Computed values

rev-vdW-DF2 gives W2Mo2SSe7 (P3m1) (remark: doubtful: it includes the strain energy of another functional's geometry) a formation energy of -0.65 eV/atom.
DFT-PBEsol gives Cd2HgSSe2 (Cmc21) a formation energy of -0.45 eV/atom.
DFT-HSE06 predicts that Fe2NiPb intermetallic (F-43m) has a magnetic moment of 1.56 μB/atom.
mBEEF gives Ag2GaBSe4 (I-4) a formation energy of -0.29 eV/atom.
DFT-PBEsol predicts that ScPt2 intermetallic (I4/mmm) has a density of states within about 0.2 eV of the Fermi level of 0.654 states/eV per atom, a mean Fermi velocity of 3.523 10⁵ m/s, a Drude plasma energy (mean over directions) of 4.214 eV, a Drude plasma energy (in the basal plane) of 3.864 eV, a Drude plasma energy (along c) of 4.839 eV and a resistivity times mean free path, ρλ (mean over directions) of 12.03 10⁻¹⁶ Ω m².
DFT (LDA) predicts that MnPd2Pt (P4/mmm) has a magnetic moment of 1.00 μB/atom.
DFT-r2SCAN predicts that hafnium molybdenum vanadium nitride (HfMoVN3) (Imm2) has a volume of 10.3 Å³/atom.
DFT-HSE06 predicts that BeZn3STe3 (R3m) has a lattice constant a of 8.277 Å, a lattice constant c of 10.05 Å, a density of 5.178 g/cm³ and a mean distance to the nearest neighbour of 2.380 Å.
r2SCAN+SOC predicts that L12 NiPt3 (Pm-3m) has a density of states within about 0.2 eV of the Fermi level of 1.339 states/eV per atom, a largest spin moment on one atom of 0.971 μB and a largest orbital moment on one atom, in size of 0.078 μB.
N12 predicts that Cs2Rb3KAt6 (Cm) has an energy of mixing from CsK2At3 and CsRb2At3 in the P-3m1 structure of 0.904 meV/atom.
DFT-PBEsol gives hafnium zirconium oxide (HfZrO4) (Pc) (remark: without LO-TO splitting) a highest zone-center phonon of 746 cm-1.
DFT-r2SCAN gives KHS (P21/m) a density of 1.726 g/cm³, a mean distance to the nearest neighbour of 1.874 Å, a lattice constant a of 4.351 Å, a lattice constant b of 4.931 Å, a lattice constant c of 6.588 Å and a β of the conventional cell of 100.8 °. In experiments on it, a = 4.306, b = 4.91, c = 6.538 Å (4 K, neutron powder diffraction, on the paper's own axes). In experiments on KHS (hexagonal, R-3m), the density is 1.69 g/cm³ (298 K).
PET-OMat-S (machine-learned potential) predicts that rhodium gallium germanide (Rh2GaGe) (Fm-3m) (remark: without LO-TO splitting) has a highest zone-center phonon of 185 cm-1.
DFT-PBEsol predicts that Sr3GeO (Imma) has a bulk modulus of 50 GPa.
DFT-r2SCAN gives ZrCr2 (Fd-3m) (on the lattice of TaCr2) a density of states within about 0.2 eV of the Fermi level of 0.598 states/eV per atom and a largest spin moment on one atom of 0.000 μB.
DFT-r2SCAN gives magnesium zinc selenide (MgZnSe2) (P-4m2) a formation energy of -1.14 eV/atom.